Calculated properties

ordered In0.8Ga0.2P in I-4, no. 82
functional: optPBE-vdW
harmonic average of the effective mass of holes over crystal directions: 0.136 mₑ

Ti6Rh7Al16 in Fm-3m, no. 225
functional: PBEsol
density of states within about 0.4 eV of the Fermi energy: 0.557 states/eV per atom

BaMgAu (100) surface in P4/nmm, no. 129, 13.4 Å film
functional: HSE06
remark: doubtful
density of states within about 0.2 eV of the Fermi energy: 0.696 states/eV per atom

FeCoNi in Pnma, (001) surface, 14.9 Å film
functional: PBEsol
net magnetic moment μ: 1.63 μ_B/atom

ordered SrAuP0.5As0.5 in P-6m2, no. 187, neutral Au on the As site, 24-atom cell, from the pure elements
functional: revTPSS
remark: doubtful: it includes the strain energy of another functional's geometry
defect formation energy: 1.51 eV

Co2Ni (100) surface in I4/mmm, no. 139, 6.1 Å film
functional: r2SCAN
density of states within about 0.2 eV of the Fermi energy: 0.875 states/eV per atom
spin polarization near the Fermi level: -71.16 %
maximum site-projected spin moment: 2.014 μ_B

CuPN2 in I-42d, Sc substituting for Cu, 1 in 8
functional: HSE06
remark: doubtful: it includes the strain energy of another functional's geometry
substitutional energy: 0.88 eV

Mg2CuAs2O8 (001) surface in P-1, no. 2, 6.2 Å film
functional: HISS
theoretical energy band gap: 5.11 eV

Pt6AgIn in P4/mmm, no. 123, neutral Pt on the In site, 32-atom cell, from the pure elements
functional: r2SCAN+SOC
defect formation energy: 1.50 eV

V5Al2 in C2/m, no. 12
functional: PBEsol
formation enthalpy: -0.13 eV atom⁻¹

Fe11Si5 in Pm-3m
functional: r2SCAN
density of states within about 0.4 eV of the Fermi energy: 0.718 states/eV per atom
spin polarization near the Fermi level: -11.30 %
maximum site-projected spin moment: 2.832 μ_B

CuIn2 in Fm-3m
functional: HSE06
volume per atom: 21.2 Å³ per atom

Ca2Pt3AlSi4 in C222, no. 21, Ni substitutional on Pt (4-fold site), 1 in 9
functional: PBEsol
lattice constant a: 5.747 Å
unit cell dimension b: 5.768 Å
cell parameter along the c axis: 10.33 Å
avg. dopant–NN distance (4 neighbors): 2.443 Å
relative change in volume per atom: -0.816 %

Sc2C in P-3m1, no. 164, B substitutional on C, 1 in 9
functional: PBEsol
density of states within about 0.4 eV of the Fermi energy: 0.848 states/eV per atom

LaYAsSb in R3m, (11-20) surface, 10.8 Å film
functional: r2SCAN
electron work function: 3.72 eV

CoNiCu2 in R3m, (11-20) surface, 6.2 Å film
functional: r2SCAN
net magnetic moment μ: 0.66 μ_B/atom

Ti10AuSb5 in C2, no. 5, neutral Sb vacancy (next to 10 Ti), 32-atom cell
functional: r2SCAN
density of states within about 0.4 eV of the Fermi energy: 0.935 states/eV per atom

RhGe4 in P3121, Al substituting for Ge (site 1 of 3), 1 in 24
functional: PBEsol
substitutional energy: -0.41 eV

YRh2B2C in I4/mmm
functional: r2SCAN+SOC
volume per atom: 12.2 Å³ per atom

beta-Y2Si2O7, Mo substitutional on Si, 1 in 6
functional: B1WC
remark: doubtful
theoretical widest DOS gap near the Fermi level EF: 2.978 eV

stannite Cu2CdGeTe4
functional: HSE06
remark: doubtful
theoretical widest DOS gap near the Fermi level EF: 0.677 eV

ordered Cd0.75Zn0.25S0.75Te0.25 (010) surface in Cm, no. 8, 10.3 Å film
functional: HISS
remark: doubtful: it includes the strain energy of another functional's geometry
surface energy per unit area: 0.25 J/m^2

YScNb2Ge2 in P4mm, no. 99, neutral H at an interstitial site, 24-atom cell
functional: SCAN
density of states within about 0.4 eV of the Fermi energy: 0.643 states/eV per atom

HfTi2VSi8 in P1, neutral Si vacancy (next to 2 Hf, 2 Si and 4 Ti), 36-atom cell, from the pure elements
functional: GAM
remark: doubtful: it includes the strain energy of another functional's geometry
defect formation energy: 2.95 eV

Sr4Pt2Au (0001) surface in R-3m, no. 166, 8.5 Å film
functional: PBEsol
electron work function: 2.54 eV

Pd2GeO6 in C2/m, no. 12
functional: PBEsol
conduction-band effective mass: 0.99 mₑ

ordered In0.5Al0.25Ga0.25S0.25Se0.75 in Pm, no. 6
functional: PBEsol+D3(BJ)
volume per atom: 24.9 Å³ per atom

UAsTe in P4/nmm
functional: HSE12s
net magnetic moment μ: 0.71 μ_B/atom
experiment: UAsTe (I4/mmm): saturation moment per atom = 0.43 μB (magnetization)

Ba3SrSi8 in P-3m1
functional: PBEsol
density of states within about 0.4 eV of the Fermi energy: 0.312 states/eV per atom
Voigt–Reuss–Hill shear modulus: 39.54 GPa
Young's modulus (Voigt–Reuss–Hill average): 96.12 GPa
c11: 125.7 GPa
c12: 38.62 GPa
c13: 30.97 GPa

Sr5Ge3 in I4/mcm, no. 140, La substitutional on Sr (4-fold site), 10% La
functional: PBEsol
remark: doubtful: the average over energy may be far from the value at the Fermi level itself, and can even change the other way
density of states within about 0.4 eV of the Fermi energy: 0.420 states/eV per atom

TmIn3 in Pm-3m
functional: HSE06
net magnetic moment μ: 0.28 μ_B/atom

AgCuIn4 in Fmmm, no. 69, neutral Cu vacancy, 24-atom cell
functional: AM05
density of states within about 0.4 eV of the Fermi energy: 0.391 states/eV per atom